- indium gallium aluminum arsenide (In2Ga2AlAs5) (space group #160): HSEsol calculated band-gap energy 0.49 eV
- zinc-blende CdSe (space group F-43m), (110) surface, 6.6 Å film: PBE+D3(BJ) calculated band-gap energy 1.45 eV [measured: bulk CdSe (zincblende, F-43m): band gap 1.7 eV (300 K)]
- intermetallic SrAuBi (space group #194): PW91 calculated band-gap energy 0.00 eV
- GeTe (space group #62): PBE calculated band-gap energy 0.52 eV [measured: GeTe (R3m): optical gap 0.8 eV (crystalline, approximate absorption edge, probably Burstein-shifted above the true gap)]
- rock-salt LiCl (space group Fm-3m), (001) surface, 12.9 Å film: HSE06 calculated band-gap energy 7.04 eV [measured: bulk LiCl (Fm-3m): band gap 9.4 eV]
- cubic CsSrCl3: r²SCAN calculated band-gap energy 5.75 eV
- MoAsP (space group Cm): LAK calculated band-gap energy 0.00 eV
- cesium rubidium magnesium chloride (CsRbMg2Cl6) (space group #187): PBE+D3(BJ) calculated band-gap energy 5.02 eV
- gallium aluminum nitride (GaAlN2) (space group #156), (11-20) face, 4.8 Å thick film: HSE06@PBE calculated band-gap energy 2.72 eV
- Ag4Br3Cl (space group #221): HSE06 calculated band-gap energy 2.00 eV
- rock-salt BaSe (001) surface (space group #225), 10.0 Å thick film: PBE0@PBE calculated band-gap energy 3.57 eV [measured: bulk BaSe (Fm-3m): band gap 3.58 eV]
- GeSc2SeTe3 (010) surface (space group #44), 8.7 Å thick film: HSE06 calculated band-gap energy 0.92 eV
- cubic ZrN (110) surface, 6.4 Å thick film: LDA calculated band-gap energy 0.00 eV [measured: bulk ZrN (NaCl type, Fm-3m): band gap 0 eV (a metal, no gap)]
- molybdenum rhenium sulfide (MoReS4) (space group #8), sheet, 2 ML: PBE calculated band-gap energy 0.00 eV
- cadmium mercury sulfide (CdHgS2), (11-20) film, around 8 Å thick, {110} surface in the parent cubic setting, substitutional Te on the outermost S sites: PBE calculated band-gap energy 0.71 eV
- cesium nickel selenide (Cs2Ni3Se4) (space group #69): LDA calculated band-gap energy 0.53 eV
- intermetallic AgNiIn (100) surface (space group #107), 9.4 Å thick film: PBEsol calculated band-gap energy 0.00 eV
- LuScGeSiO7 (space group P1): HSE06 calculated band-gap energy 6.39 eV
- ScSbSeTe2 (space group #160), sheet, 1-layer: rev-vdW-DF2 calculated band-gap energy 0.89 eV
- BaSr3F4Cl4 (space group I4mm): HSE06@PBE calculated band-gap energy 7.18 eV
- Bi3SbTe6 (space group Cm), sheet, 1 layer: rVV10 calculated band-gap energy 0.82 eV
- indium gallium scandium nitride (InGaSc4N6) (space group #8): LAK calculated band-gap energy 1.95 eV
- tin sulfide (SnS2) (space group #227), (001) face, 10.5 Å thick film: HSE06@PBE calculated band-gap energy 1.75 eV [measured: bulk SnS2 (phase not stated): band gap 2.18 eV (bulk)]
- magnesium zinc bromide (MgZnBr4) (space group #10), sheet, 1-layer: HSE06+D3(BJ) calculated band-gap energy 4.85 eV